DFT-r2SCAN predicts that TiSiP [#129] has a calculated band gap of 0.00 eV. DFT-HSE06 predicts that ScTlS₂ [#194] has a calculated band gap of 1.44 eV. When it is measured, the band gap is 1.51 eV (optical).